At the DFT (PBEsol) level, Al3YLa2O9 (space group P4/mmm, No. 123) ((001) biaxial strain, ε = +0.75%) (remark: doubtful) shows a reciprocal of the direction-averaged inverse hole effective mass of 0.905 mₑ.
At the DFT (PBEsol) level, As2O5 (arsenic anhydride) (space group Fdd2, No. 43) ((100) biaxial strain, ε = -1.2%) shows a longest As–neighbour distance in the first coordination sphere of 1.778 Å and a strain perpendicular to the (100) plane of 0.950 %.
According to PET-OMat-S+D3(BJ) (machine-learned potential), SnPbI6 (space group R3, No. 146) has an incompressibility of 12 GPa.
According to HSE06@PBE, GaCa4LiAs4 (space group Cm, No. 8) ([001] axis strained uniaxially by +0.8%) has a computed lowest direct bandgap of 0.807 eV.
According to PET-OMat-S (machine-learned potential), NiPt8Fe7 (space group Cmmm, No. 65) (pressure: 16 GPa) has a cell volume per atom of 12.5 Å³ per atom.
According to PET-OMat-S (machine-learned potential), In4Cu7Ni (space group P-3m1, No. 164) has an incompressibility of 107 GPa.
According to DFT (PBEsol), Hf2ZrTiO8 (space group P-42m) has a computed lowest direct bandgap of 3.352 eV.
At the PET-MAD-S 1.6 (machine-learned potential) level, Au6Cs4S5 (space group P31m, No. 157) shows a cell volume per atom of 33.2 Å³ per atom. Experimentally, Au6Cs4S5 (P31m) has a volume of 32.04 Å³/atom (diffraction).
At the DFT (PBE) level, MgZrTa2O8 (space group Cm) (+3% biaxial strain in the (001) plane, other dimensions held) shows a CBM effective mass of 1.54 mₑ.
At the DFT (PBE) level, YGaAl4N6 (space group Cm) (-0.5% biaxial strain in the (001) plane) shows a longest Y–neighbour distance in the first coordination sphere of 2.303 Å and a strain perpendicular to the (001) plane of 0.356 %.
At the DFT (PBE) level, a sheet of ordered W0.5Mo0.5Te2 shows a VBM depth below vacuum of 4.80 eV.
At the r2SCAN meta-GGA level, η2-CuAl shows a density of states within about 0.2 eV of the Fermi energy of 0.201 states/eV per atom.